Computed values

La4N2Te3 (space group C2/m) by HSE06 => calculated direct band gap 1.91 eV
PbLa2F2 (space group P-3m1) by HSE06 => calculated direct band gap 0.77 eV
Na2Hg3S4 (sodium mercury sulfide) (space group Pbca) by HSE06 => calculated direct band gap 2.22 eV
CdInIO6 (space group P321) by HSE06+D3 => calculated direct band gap 2.53 eV, crystallographic density D_x 6.68 g/cm^3, energy above the lowest-energy combination of other phases 43 meV/atom
Na4SiO4 (space group P-421c) by HSE06 => calculated direct band gap 5.10 eV
Ag2Si2O5 (space group Pc) by r2SCAN => calculated direct band gap 1.97 eV
La2LuYO6 (lanthanum lutetium yttrium oxide) (space group P2_1/c) by r2SCAN => calculated direct band gap 4.79 eV
Tl2Sn2S3 (thallium tin sulfide) (space group C2/c) by HSE06 => calculated direct band gap 1.37 eV
LaMgI5 (lanthanum magnesium iodide) (space group Cmcm) by HSE06 => calculated direct band gap 2.77 eV
CaCu2S2 (calcium copper sulfide) (space group P4_2/m) by HSE06 => calculated direct band gap 1.81 eV
neodymium(III) phosphate (space group I4_1/amd) by r2SCAN (remark: 4f levels left out) => calculated direct band gap 6.25 eV
Rb2CF6 (space group P-42_1m) by HSE06 => calculated direct band gap 7.07 eV
YBiCl6 (yttrium bismuth chloride) (space group R-3) by HSE06 => calculated direct band gap 4.67 eV
TaO5As (space group P4/n) by HSE06 => calculated direct band gap 5.57 eV
CaMgBe4As4 (calcium magnesium beryllium arsenide) (space group P-3m1) by HSE06 => calculated direct band gap 2.21 eV
InGaTeO6 (space group P42nm) by HSE06+D3 => calculated direct band gap 2.96 eV, crystallographic density D_x 6.79 g/cm^3, energy above the lowest-energy combination of other phases 37 meV/atom
CsInS3 (space group P21/c) by HSE06 => calculated direct band gap 3.24 eV
PbAlF7 (lead aluminum fluoride) (space group Imma) by HSE06 => calculated direct band gap 5.56 eV
cubic K2SiF6 (space group Fm-3m) by HSE06 => calculated direct band gap 9.93 eV [lab value: optical gap = 9.6 eV (powder, 7.3 K, exciton peak in synchrotron VUV luminescence excitation spectrum)]
CsAs4O6F (space group C2/m) by HSE06+D3 => calculated direct band gap 4.36 eV, crystallographic density D_x 4.37 g/cm^3
CaCdClF3 (space group P4/nmm) by r²SCAN+rVV10 => calculated direct band gap 3.72 eV
BiSbCl6 (space group P3) by HSE06+D3 => calculated direct band gap 4.88 eV, crystallographic density D_x 4.06 g/cm^3, energy above the lowest-energy combination of other phases 14 meV/atom
CuZn2TeI3 (space group Pmm2) by HSE06+D3 => calculated direct band gap 1.90 eV, crystallographic density D_x 5.48 g/cm^3, energy above the lowest-energy combination of other phases 46 meV/atom
indium antimonate (space group I4_1md) by HSE06 => calculated direct band gap 1.93 eV
ZnO (space group P42/mnm) by HSE06 => calculated direct band gap 2.53 eV [lab value: ZnO (adamantine, P63mc): band gap = 3.3 eV (300 K)]
TlGaF4 (space group Cmcm) by r²SCAN+rVV10 => calculated direct band gap 4.49 eV
NaZnZr2F11 (sodium zinc zirconium fluoride) (space group C2/m) by r2SCAN => calculated direct band gap 6.46 eV
Li2CaMgF6 (lithium calcium magnesium fluoride) (space group Iba2) by r2SCAN => calculated direct band gap 8.08 eV
LiVSe2 (lithium vanadium selenide) (space group P6_3/mmc) by r²SCAN+rVV10 => calculated direct band gap 0.35 eV
Na2TeBr6 (space group R-3) by HSE06 => calculated direct band gap 3.31 eV
Bi2YO4Cl (space group P4/mmm) by HSE06 => calculated direct band gap 2.78 eV
3C-carborundum (space group F-43m) by PBEsol => calculated direct band gap 4.45 eV [lab value: smallest direct gap = 6.0 eV (cubic, 300 K)]